Calculated properties

According to DFT (LDA), Rb2Te [No. 194] (at 4.5 GPa) has an a of 5.646 Å, a unit-cell edge length c of 6.996 Å, a theoretical density of 5.134 g/cm3, a mean nearest-neighbour distance of 3.339 Å, a shortest center-to-vertex distance in the Te coordination polyhedron of 3.260 Å and a distance from Te to its farthest first-shell neighbor of 3.699 Å. In experiments on Rb2Te (phase not stated) at ambient pressure, the density is 3.62 g/cm³ (pycnometric). At the DFT-PBE level, PbVCSn [No. 25] shows a cell volume per atom of 22.9 Å³ per atom. According to DFT-r2SCAN, FeSe [No. 129] (+1.5% uniaxial strain along [110]) (remark: doubtful) has a density of electronic states g(E) within roughly 0.2 eV on either side of the Fermi level of 0.698 states/eV per atom and an average electron speed at the Fermi level of 2.537 10⁵ m/s. At the TPSS level, calcite-type AlBO3 shows a computed smallest direct gap of 6.185 eV. According to DFT-PBEsol, InAlAsP [No. 160] (remark: without LO-TO splitting) has a maximum zone-center phonon frequency (no LO-TO splitting) of 379 cm-1. According to DFT-PBEsol, ordered Ta1.5Nb1.5Ga [No. 25] (-3% uniaxial strain along [100]) has a cell volume per atom of 16.6 Å³ per atom. At the DFT-PBEsol level, GeSi5 [No. 12] (-1% uniaxial strain along [010]) shows a cell volume per atom of 20.4 Å³ per atom. At the PET-OMat-S (machine-learned potential) level, wurtzite CuCl (remark: without LO-TO splitting) shows a maximum zone-center phonon frequency (no LO-TO splitting) of 254 cm-1. Experiment gives CuCl (F-43m) a highest zone-centre phonon of 173 cm⁻¹ (single crystal, 80 K, Raman). At the rSCAN level, ScInO3 [No. 161] shows an E_f of -2.85 eV atom⁻¹. At the MACE-MPA-0 (machine-learned potential) level, GeO2 [No. 164] (remark: doubtful: it includes the strain energy of another functional's geometry) shows an E_f of -1.66 eV atom⁻¹. When GeO2 (phase not stated) is measured, the formation enthalpy is -580 kJ/mol (298 K). At the DFT-PBE level, Sr2CaMoO6 [Fm-3m] (at 6 GPa) shows an electron effective mass m* of 0.80 mₑ. At the DFT-PBEsol level, rock salt ZrN [No. 225] (+1.5% uniaxial strain along [001]) shows a frequency of the lowest Γ-point optical mode (negative values denote imaginary frequencies) of 460.4 cm-1. At the MACE-MPA-0 (machine-learned potential) level, HfTaGe2Si2 [No. 5] shows a compression modulus of 172 GPa. At the DFT-PBE level, Cd4SeTe3 [P3m1] (-1% biaxial strain in the (0001) plane) (remark: without LO-TO splitting) shows a maximum zone-center phonon frequency (no LO-TO splitting) of 175 cm-1. At the DFT-PBE level, SnPbSeTe [No. 123] shows an E_f of -0.40 eV atom⁻¹. At the HSEsol level, a nanosheet of AsSbSeTe2 (on the lattice of ScSbSeTe2) (remark: doubtful: the step to a band edge, which was taken from another method's bands, may not hold here) shows a computed smallest direct gap of 0.914 eV. At the PBE+D3(BJ) level, MgSeO [No. 146] shows an electron effective mass m* of 0.82 mₑ. At the DFT-PBEsol level, Ca2NCl [No. 166] (-3% uniaxial strain along [0001]) shows a mean transverse normal strain of 0.595 %. At the DFT-PBE level, Li2TaNbO6 [No. 148] shows an a of 5.208 Å, a unit-cell edge length c of 13.85 Å, a theoretical density of 5.875 g/cm3 and a mean nearest-neighbour distance of 1.998 Å. According to DFT-HSE06, SrO [No. 129] has a computed E_gap of 4.61 eV. As measured, SrO (Fm-3m) has a band gap of 5.8 eV. At the rSCAN level, CoPdGe2 [No. 31] shows a cell volume per atom of 14.4 Å³ per atom. According to PET-OMat-S (machine-learned potential), TiV2NbO8 [Pm] (-3% uniaxial strain along [001]) (remark: doubtful: it relaxed to a cell whose proportions differ from the given one's by over 8%) has a cell volume per atom of 17.8 Å³ per atom. At the DFT (LDA) level, WCrGe2Si2 [Amm2] (+2% biaxial strain in the (100) plane, other dimensions held) shows a computed E_gap of 0.00 eV. According to PET-OMat-S (machine-learned potential), Mg4SSeTe2 [No. 156] has a cell volume per atom of 29.5 Å³ per atom.